* ZrNi₆Zn (P6̄m2, #187): rev-vdW-DF2 net magnetization 0.03 μB/atom
* NiAu (R-3m): PBEsol net magnetization 0.22 μB/atom
* CoRh₆Ni (I4/mmm, #139), at the lattice parameters of CoRh₆Pt: HSE06 (remark: doubtful) net magnetization 0.33 μB/atom
* NiTiO3 (R32), R32 order with 88% unlike pairs: PBEsol (remark: not the ground state; doubtful: two programs disagree under PBEsol) net magnetization 0.40 μB/atom; vs observed: NiTiO3 (R-3): saturation moment per atom = 0.446 μB (in a saturating field, 1.5 K, pulsed-field magnetisation)
* KTiTe₂ (R3m, #160), at the lattice parameters of KZrTe₂: TPSS net magnetization 0.25 μB/atom
* MoAu₅ (Cmmm, #65): r²SCAN (remark: not the ground state) net magnetization 0.51 μB/atom
* CoPt₂Cu₃ (Pmmm, #47), (001) in-plane biaxial strain of +1%: LDA net magnetization 0.38 μB/atom
* FeMg6Ge2 (P-62m): SCAN (remark: doubtful: the run may have ended in a false, metastable or unconverged electronic or spin state) net magnetization 0.21 μB/atom
* Nb₃VAs₄Te₄ (C2, #5), at 4 gigapascals: HSE06 net magnetization 0.19 μB/atom
* Ni₇Si (Fm3̄m, #225), uniaxially strained by -1.2% along [111]: r²SCAN net magnetization 0.44 μB/atom
* C₁₀H₂₄N₂NiO₆ (C2, #5), at 4 gigapascals: r²SCAN+SOC net magnetization 0.05 μB/atom
* NiMoF₆ (R3̄, #148), uniaxially strained by +1.2% along [0001]: r²SCAN net magnetization 0.00 μB/atom
* MnPdO4 (C2/m): rev-vdW-DF2 net magnetization 0.50 μB/atom
* Ba₂MnNbO₆ (Fm3̄m, #225), ferromagnetic: r²SCAN+rVV10 net magnetization 0.40 μB/atom
* RhCu3Pd2 (P4/mmm): PBEsol net magnetization 0.09 μB/atom
* Co2Ag2Cu3 (R3m), at 9 GPa: PBEsol net magnetization 0.45 μB/atom
* W2Fe3As (P63/mmc), spins 120° order: LDA net magnetization 0.00 μB/atom
* Au₄MnTe₄ (I4̄2m, #121): LDA net magnetization 0.43 μB/atom
* Mn₂Pt₃Ni₃ (Cm, #8): PBEsol (remark: not the ground state) net magnetization 0.94 μB/atom
* Y₂CoNi (P4/mmm, #123): HSE06 net magnetization 0.25 μB/atom
* FeSbO₄ (I4₁md, #109): GAM net magnetization 0.00 μB/atom
* MnGeSe₄ (C2/m, #12): r²SCAN+rVV10 net magnetization 0.47 μB/atom
* BaMn₂PBi (I4mm, #107): rMS-RPBEl (remark: not the ground state) net magnetization 0.89 μB/atom
* MnN₂Se₂ (P3̄m1, #164), (0001) in-plane biaxial strain of +3%: LAK net magnetization 0.60 μB/atom